Calculated properties

According to r²SCAN+rVV10, a SnAg₃Ge₃SiP₆(301̄) slab in Cm, no. 8 (remark: may be polar) has a surface energy of 1.1 J m⁻².
At the r2SCAN level, IrV₆Si in Pm3̄, no. 200 shows a G of 112 GPa and an E of 289 GPa.
According to r²SCAN+U+rVV10, V₃MnCl₈ in P3̄m1, no. 164 has a mass density of 3.11 g/cc and a formation energy with respect to competing phases of 2 meV atom⁻¹.
At the HSE06 level, V₄KO₁₀F in Cm, no. 8 shows a calculated band gap of 2.9 eV.
According to r2SCAN, a CrScMgS₄(110) slab in Imma, no. 74 has a surface energy of 0.6 J m⁻².
According to r²SCAN+rVV10, RbCsGeCl₆ in F4̄3m, no. 216 has an enthalpy of formation of -1.7 eV per atom.
At the r²SCAN, harmonic level, TcNbSi in P6̄2m, no. 189 shows a lowest Γ-point optical phonon frequency (r2SCAN, negative if imaginary) of 111 cm⁻¹, a highest Γ-point phonon frequency without LO-TO splitting (r2SCAN) of 446 cm⁻¹, a min. cell-doubling phonon freq. (r2SCAN, imaginary as negative) of 84 cm⁻¹, a softest unstable phonon frequency calculated with the r2SCAN functional (negative, or 0 if there is none) of 0 cm⁻¹, a maximum phonon frequency (r2SCAN) of 482 cm⁻¹ and an avg. phonon freq. (DFT, r2SCAN) of 241 cm⁻¹.
At the r2SCAN level, a Cu₃TaPo₄(100) slab in P4̄3m, no. 215 shows a surface energy of 0.4 J m⁻².
At the r2SCAN level, PbSbTe3 in Cm shows a bulk modulus B of 32 GPa.
According to SCAN, layered perovskite Ti₂La₂O₇ in P2₁, no. 4 has an atomic volume of 13 Å³/atom. In the lab, it shows a volume of 12.65 Å³/atom (diffraction).
At the r2SCAN level, ULi₂ON₂ in P4/mmm, no. 123 shows a G of 77 GPa and an E of 195 GPa.
According to HSE06, Te₇S in P3₂21, no. 154 has a calculated band gap of 0.7 eV.
According to r²SCAN+rVV10, NiZrGe half-Heusler has a net magnetic moment μ of 0.0 μB per atom.
At the Meep, on r²SCAN with the gap of HSE06 level, LiNO₃ in R3̄c, no. 167 shows a wire-grid extinction ratio (ER) at λ = 193 nm of 14.9 dB and a transmission of the wire grid at 193 nm of 41 %.
At the r²SCAN+rVV10 level, CdHg₂Te₂S in Cmc2₁, no. 36 shows an atomic volume of 31 Å³/atom.
According to r²SCAN+U, VPbO₃ in P2₁/m, no. 11 (remark: the magnetic order is undecided) has a net magnetic moment μ of 0.2 μB per atom.